When tetragonal YOCl (P4/nmm) is calculated with DFT (PBE), the volume is 17.2 Å³ per atom. When it is measured, the volume is 16.75 Å³/atom (diffraction).
We ran DFT (PBEsol) on monoclinic IrPt3GeSi3 (Pm, No. 6) (at 16 GPa) and found that its volume is 14.0 Å³ per atom.
We ran PBE+D3(BJ)+U on MgCdZn2S4 (P3m1) and found that its volume is 21.1 Å³ per atom.
We ran Tersoff (force field) on wurtzite GaAs (+3% biaxial strain in the (0001) plane) and found that its volume is 23.4 Å³ per atom. Experiment gives unstrained GaAs (F-43m) a volume of 22.59 Å³/atom (diffraction).
We ran DFT (r2SCAN) on trigonal Zn3BeTe4 (P3m1, No. 156) and found that its volume is 26.9 Å³ per atom.
We ran DFT (r2SCAN) on stannite SnZnCu2S4 (+1.6% uniaxial strain along [001]) and found that its volume is 19.9 Å³ per atom. Measurements on unstrained SnZnCu2S4 (I-4) find a volume of 20.02 Å³/atom (293 K, diffraction).
When GeSiO4 (C2) (+4.5% biaxial strain in the (001) plane) is calculated with DFT (PBE), the volume is 17.5 Å³ per atom.
When trigonal Al3Ag2 (P-3m1, No. 164) (-4.5% uniaxial strain along [0001]) is calculated with EAM (force field), the volume is 19.1 Å³ per atom.
When tetragonal Zr2MoSiO8 (P-42m, No. 111) (at 7.5 GPa) is calculated with DFT (PBEsol), the volume is 10.0 Å³ per atom.
When Sc2Ge2S5 (P-3m1) is calculated with DFT-LDA, the volume is 19.4 Å³ per atom.
We ran DFT (PBE) on SrMgO2 (R-3m) and found that its volume is 13.7 Å³ per atom.
We ran MACE-MPA-0 (machine-learned potential) on tetragonal ZrCaO2S (P4/mmm, No. 123) and found that its volume is 17.7 Å³ per atom.
When Ga2PAs (Cm) is calculated with GFN1-xTB (tight binding), the volume is 23.2 Å³ per atom.
We ran PET-OMAD-S (machine-learned potential) on AgY3S3TeSe (P-6) and found that its volume is 36.1 Å³ per atom.
We ran SevenNet-0 (machine-learned potential) on rhombohedral ScAgF4 (R-3m, No. 166) and found that its volume is 13.7 Å³ per atom.
We ran DFT (PBE) on rhombohedral CdPbSeTe (R3m, No. 160) and found that its volume is 29.3 Å³ per atom.